formula & space group & system & method & remark & result & measured \\
\hline
AsGaSZn & R3m, rhombohedral & - & HSE & - & calculated smallest direct gap 1.835 eV & - \\
Al$_3$Ga$_2$P$_5$ & Cm, monoclinic & under uniaxial strain of +1.5% in the [100] direction, other dimensions fixed & HSE & - & calculated smallest direct gap 2.744 eV; median energy of optical transitions 5.489 eV & - \\
CaHf$_3$O$_9$Pb$_2$ & Cmmm, orthorhombic & at 1.5 GPa & mBEEF & - & calculated smallest direct gap 3.639 eV & - \\
Mo$_3$Se$_8$W & P-6m2, hexagonal & - & GFN1-xTB (tight binding) & doubtful: it relaxed to a cell whose proportions differ from the given one's by over 8% & calculated smallest direct gap 1.149 eV & - \\
As$_8$GeMg$_4$Sn$_3$ & P1, triclinic & -1% [001] uniaxial strain & r²SCAN & - & calculated smallest direct gap 1.113 eV & - \\
Al$_3$GaP$_7$Y$_3$ & R3m, rhombohedral & constrained to the In$_3$GaAl$_3$P$_7$ lattice & evGW0@r²SCAN & - & calculated smallest direct gap 1.835 eV & - \\
Mg2Hg2S3Se & Cmm2 & on the lattice of Mg2Cd2S3Se & HSE & - & calculated smallest direct gap 1.882 eV & - \\
coesite (silicon(IV) oxide) & C2/c, monoclinic & +2% biaxial (100) strain at constant perpendicular cell length & GGA-PBEsol & - & calculated smallest direct gap 5.383 eV & unstrained SiO2 (P42/mnm): optical gap 8.75 eV (single crystal, 290 K, optical absorption threshold) \\
Ag2HgSiSe3Te & Cm & -0.75% biaxial strain in the (010) plane & HSE12s & - & calculated smallest direct gap 1.005 eV & - \\
Pb$_7$S$_6$Se$_2$Sn & P2/m, monoclinic & under biaxial strain of +3% in the (100) plane & HSE & - & calculated smallest direct gap 0.483 eV; strain energy 15.12 meV/atom; average in-plane stress (tensile positive) 2.928 GPa & - \\
Cu$_4$PbS$_4$Se$_2$Si & Cm, monoclinic & under biaxial strain of -1.2% in the (001) plane & HISS & doubtful & calculated smallest direct gap 0.300 eV & - \\
HgMg$_3$Te$_5$Zn & R3m, rhombohedral & - & HSE & - & calculated smallest direct gap 1.477 eV & - \\
PbS & Cmcm & at 6 GPa & LDA & - & calculated smallest direct gap 0.786 eV & PbS (rocksalt, Fm-3m) at ambient pressure: smallest direct gap 0.41 eV (300 K) \\
cubic perovskite barium zirconium oxide & - & -3% biaxial (110) strain at constant perpendicular cell length & HSE & - & calculated smallest direct gap 4.920 eV; m$_h$* (harmonic average over directions) 1.195 m₀ & unstrained BaZrO3 (cubic perovskite, Pm-3m): smallest direct gap 4.86 eV (UV-visible transmittance) \\
Br$_4$Li$_2$Mg & Cmmm, orthorhombic & - & GGA-PBEsol & - & calculated smallest direct gap 4.512 eV & - \\
dialuminum trisulfide & Cm, monoclinic & - & MN12-L & - & calculated smallest direct gap 2.334 eV & Al2S3 (P61): band gap 4.1 eV \\
B$_3$Ga$_2$InN$_6$ & P-62m, hexagonal & - & HSE06+D3 & - & calculated smallest direct gap 1.973 eV & - \\
Pb$_3$SSn$_3$Te$_5$ & Cm, monoclinic & under biaxial strain of -1.6% in the (001) plane & HSE & - & calculated smallest direct gap 0.641 eV; strain energy 3.252 meV/atom; average in-plane stress (tensile positive) -1.147 GPa & - \\
C$_2$CaF$_6$O$_6$S$_2$ & R-3, rhombohedral & under biaxial strain of -2.4% in the (0001) plane & HSE06+D3(BJ) & - & calculated smallest direct gap 8.995 eV & - \\
BeN$_4$Sc$_2$Si & I-42m, tetragonal & - & MS1 & - & calculated smallest direct gap 3.017 eV & - \\
C6H6F8O6 & C2/c & at 4 GPa & HSE06+D3(BJ) & - & calculated smallest direct gap 6.586 eV & - \\
cubic calcium zirconium trioxide & Pm-3m, cubic & - & DD-RSH-CAM & - & calculated smallest direct gap 6.880 eV & - \\
rock-salt potassium bromide & Fm-3m, cubic & under uniaxial strain of +3% in the [111] direction, other dimensions fixed & evGW0@r²SCAN & - & calculated smallest direct gap 7.653 eV & unstrained KBr (rock salt, Fm-3m): band gap 7.4 eV (mostly low-temperature values) \\
SrNbNO2 & Ima2 & at 15 GPa & mBJ & - & calculated smallest direct gap 1.912 eV & SrNbNO2 (alloy, I4/mcm) at ambient pressure: band gap 1.9 eV (optical absorption edge) \\
C$_8$H$_5$ClN$_4$ & P-1, triclinic & at 4.5 GPa & HSE06+D3(BJ) & doubtful: the cell isn't fully relaxed & calculated smallest direct gap 3.479 eV; m$_h$* (harmonic average over directions) 1.120 m₀ & - \\
LuO$_4$Sb & I4$_1$/amd, tetragonal & constrained to the LuVO$_4$ lattice & DD-PBE0 & - & calculated smallest direct gap 5.126 eV & - \\
Cd$_4$MgSTe$_4$ & I-4m2, tetragonal & - & B3PW91 & - & calculated smallest direct gap 2.136 eV & - \\
Ag$_2$Ga$_2$S$_5$Zn & Cm, monoclinic & under biaxial strain of -1% in the (001) plane & GGA-PBEsol & - & calculated smallest direct gap 0.524 eV & - \\
Bi$_2$CuNaO$_2$S$_2$ & P-4m2, tetragonal & - & HSE06+D3(BJ) & - & calculated smallest direct gap 1.880 eV & - \\
Ag$_2$BiIn$_4$SbSe$_4$ & C222, orthorhombic & - & PBE0 & - & calculated smallest direct gap 0.502 eV & - \\
silver(I) dicyanamide & Pnma, orthorhombic & under biaxial strain of +3% in the (001) plane & Hartree-Fock & - & calculated smallest direct gap 12.31 eV & - \\
C$_{16}$H$_4$I$_4$N$_4$ & P-1, triclinic & at 1.5 GPa & LDA & - & calculated smallest direct gap 1.169 eV & - \\